* Fe4SiGeO8 (F-43m): DFT-LDA density 5.520 g/cm³, mean distance to the nearest neighbour 1.811 Å, lattice constant a 8.163 Å, mean distance from Si to its 4 nearest neighbours 1.640 Å, mean distance from Ge to its 4 nearest neighbours 1.776 Å
* Nb2Ti2CN3 (I4/mmm): GGA-PBEsol density 6.904 g/cm³, mean distance to the nearest neighbour 2.143 Å, lattice constant a 4.319 Å, lattice constant c 8.654 Å, mean distance from N to its 6 nearest neighbours 2.166 Å, mean distance from C to its 6 nearest neighbours 2.144 Å
* Al8Sb7As (Fmm2): GGA-PBEsol density 4.169 g/cm³, mean distance to the nearest neighbour 2.607 Å, lattice constant a 8.639 Å, lattice constant b 17.27 Å, lattice constant c 12.20 Å, mean distance from Al to its 4 nearest neighbours 2.645 Å
* Y2TaNbO8 (C222): GGA-PBE density 5.360 g/cm³, mean distance to the nearest neighbour 2.025 Å, lattice constant a 5.686 Å, lattice constant b 11.11 Å, lattice constant c 5.685 Å, mean distance from Nb to its 6 nearest neighbours 2.011 Å
* SbI3F8 (P-1): PBE+D3(BJ) (remark: doubtful) density 4.073 g/cm³, lattice constant a 5.889 Å, lattice constant b 6.363 Å, lattice constant c 7.263 Å
* MgZn3CdO5 (Cm): GGA-PBEsol density 5.437 g/cm³, mean distance to the nearest neighbour 1.991 Å, lattice constant a 10.92 Å, lattice constant b 3.287 Å, lattice constant c 8.080 Å, β of the conventional cell 119.6 °
* ZnCd2Sb2P4 (P-42m): GGA-PBE density 4.672 g/cm³, mean distance to the nearest neighbour 2.610 Å, lattice constant a 6.239 Å, lattice constant c 6.005 Å, mean distance from Zn to its 4 nearest neighbours 2.538 Å, mean distance from Cd to its 4 nearest neighbours 2.728 Å
* MgSn3Se4 (Pm-3m): GGA-PBE density 5.476 g/cm³, mean distance to the nearest neighbour 2.977 Å, lattice constant a 5.955 Å, mean distance from Sn to its 6 nearest neighbours 2.977 Å, mean distance from Mg to its 6 nearest neighbours 2.977 Å
* ordered Ta1.5Nb0.5O5 (Cm): GGA-PBEsol density 6.857 g/cm³, mean distance to the nearest neighbour 1.929 Å, lattice constant a 7.676 Å, lattice constant b 7.716 Å, lattice constant c 6.786 Å, β of the conventional cell 106.5 °
* HfZrGe2O8 (I-4): GGA-PBEsol density 7.242 g/cm³, mean distance to the nearest neighbour 1.849 Å, lattice constant a 4.870 Å, lattice constant c 10.50 Å, mean distance from Hf to its 8 nearest neighbours 2.186 Å, mean distance from Zr to its 8 nearest neighbours 2.192 Å
* Sr2Cu3NiAs4 (C222): GGA-PBE density 6.303 g/cm³, mean distance to the nearest neighbour 2.608 Å, lattice constant a 5.945 Å, lattice constant b 10.79 Å, lattice constant c 5.948 Å, mean distance from Ni to its 4 nearest neighbours 2.424 Å
* Ga4P3N (Cm): r2SCAN meta-GGA density 4.457 g/cm³, mean distance to the nearest neighbour 2.093 Å, lattice constant a 12.36 Å, lattice constant b 3.700 Å, lattice constant c 6.388 Å, β of the conventional cell 100.2 °
* MnSnO3 (R32): GGA-PBEsol (remark: not the ground state) density 6.173 g/cm³, mean distance to the nearest neighbour 2.072 Å, lattice constant a 5.372 Å, lattice constant c 14.32 Å, mean distance from Mn to its 6 nearest neighbours 2.187 Å
* Pt4NiPd3Si8 (Pm): GGA-PBEsol density 9.968 g/cm³, mean distance to the nearest neighbour 2.398 Å, lattice constant a 5.522 Å, lattice constant b 3.505 Å, lattice constant c 11.90 Å, β of the conventional cell 90.06 °
* CaPbHf2O6 (I-42m): GGA-PBE density 8.546 g/cm³, mean distance to the nearest neighbour 2.182 Å, lattice constant a 5.720 Å, lattice constant c 8.315 Å, mean distance from Hf to its 6 nearest neighbours 2.086 Å
* tetragonal SrHfO3 (I4/mcm): GGA-PBEsol density 7.763 g/cm³, mean distance to the nearest neighbour 2.170 Å, lattice constant a 5.708 Å, lattice constant c 8.250 Å, mean distance from Hf to its 6 nearest neighbours 2.065 Å; vs observed: SrHfO3 (perovskite): density = 7.74 g/cm³ (from unit-cell volume)
* rhombohedral CsGeBr3 (R3m): r2SCAN meta-GGA density 4.063 g/cm³, mean distance to the nearest neighbour 2.829 Å, lattice constant a 7.927 Å, lattice constant c 10.03 Å, mean distance from Br to its nearest neighbour 2.544 Å; vs observed: a = 7.899, c = 9.998 Å (powder X-ray diffraction)
* Be4Se3S (P-43m): GGA-PBE density 3.807 g/cm³, mean distance to the nearest neighbour 2.179 Å, lattice constant a 5.105 Å, mean distance from Se to its 4 nearest neighbours 2.233 Å, mean distance from S to its 4 nearest neighbours 2.147 Å
* SnPbC2Si12 (R3m): GGA-PBE density 3.700 g/cm³, mean distance to the nearest neighbour 2.181 Å, lattice constant a 7.539 Å, lattice constant c 18.79 Å, mean distance from Sn to its 4 nearest neighbours 2.465 Å, mean distance from Pb to its 4 nearest neighbours 2.527 Å
* I-AuBr (I41/amd): PBE+D3(BJ) density 8.214 g/cm³, mean distance to the nearest neighbour 2.433 Å, lattice constant a 7.025 Å, lattice constant c 9.072 Å, mean distance from Br to its 2 nearest neighbours 2.433 Å; vs observed: a = 6.94, c = 9.252 Å (diffraction); AuBr (tetragonal): density = 8.2 g/cm³ (298 K)
* Rh2O3(II)-type Al2O3: GGA-PBE density 3.953 g/cm³, mean distance to the nearest neighbour 1.876 Å, lattice constant a 7.090 Å, lattice constant b 4.847 Å, lattice constant c 4.986 Å, mean distance from Al to its 6 nearest neighbours 1.944 Å; vs observed: Al2O3 (phase not stated): density = 3.98 g/cm³
* CuAu-ordered AlInAs2 (P-4m2): GGA-PBE density 4.596 g/cm³, mean distance to the nearest neighbour 2.541 Å, mean distance from In to its 4 nearest neighbours 2.654 Å, mean distance from Al to its 4 nearest neighbours 2.504 Å
* CoIr (P4/mmm): GGA-PBEsol density 17.16 g/cm³, mean distance to the nearest neighbour 2.563 Å, mean distance from Ir to its 12 nearest neighbours 2.582 Å, mean distance from Co to its 12 nearest neighbours 2.582 Å
* PtPd3Si3Ge (Cc): r2SCAN meta-GGA density 9.160 g/cm³, mean distance to the nearest neighbour 2.441 Å, lattice constant a 7.074 Å, lattice constant b 12.21 Å, lattice constant c 5.633 Å, β of the conventional cell 90.22 °
* ZrHf2Ta2N5 (Imm2): GGA-PBE density 12.82 g/cm³, mean distance to the nearest neighbour 2.232 Å, lattice constant a 3.184 Å, lattice constant b 4.501 Å, lattice constant c 15.91 Å, mean distance from Ta to its 6 nearest neighbours 2.233 Å
* In4SnPb3 (I-42m): GGA-PBEsol density 8.812 g/cm³, mean distance to the nearest neighbour 3.021 Å, lattice constant a 8.414 Å, lattice constant c 6.387 Å, mean distance from Sn to its 6 nearest neighbours 3.027 Å, mean distance from Pb to its 6 nearest neighbours 3.164 Å
* Ge2ZrTiO6 (I4mm): GGA-PBEsol density 4.797 g/cm³, mean distance to the nearest neighbour 1.944 Å, lattice constant a 5.383 Å, lattice constant c 9.090 Å, mean distance from Ge to its 8 nearest neighbours 2.541 Å
* ordered Sn0.375Ge0.625 (P-43m): r2SCAN meta-GGA density 5.479 g/cm³, mean distance to the nearest neighbour 2.559 Å, lattice constant a 6.018 Å, mean distance from Sn to its 4 nearest neighbours 2.640 Å
* scheelite-type LuVO4 (I41/a): GGA-PBEsol density 7.139 g/cm³, mean distance to the nearest neighbour 1.822 Å, lattice constant a 4.962 Å, lattice constant c 10.95 Å, mean distance from Lu to its 8 nearest neighbours 2.310 Å; vs observed: LuVO4 (zircon type, I41/amd): density = 6.23 g/cm³
* Fe2Co3 (I4/mmm): GGA-PBE density 8.429 g/cm³, mean distance to the nearest neighbour 2.431 Å, lattice constant a 2.833 Å, lattice constant c 14.16 Å, mean distance from Co to its 12 nearest neighbours 2.581 Å
* ordered Si0.25Ge0.75O2 (C2): GGA-PBEsol density 3.516 g/cm³, mean distance to the nearest neighbour 1.700 Å, lattice constant a 7.063 Å, lattice constant b 7.056 Å, lattice constant c 7.087 Å, β of the conventional cell 90.03 °
* Sc4AlRu3 (Im-3m): GGA-PBEsol density 6.409 g/cm³, mean distance to the nearest neighbour 2.779 Å, lattice constant a 6.417 Å, mean distance from Ru to its 8 nearest neighbours 2.779 Å, mean distance from Al to its 8 nearest neighbours 2.779 Å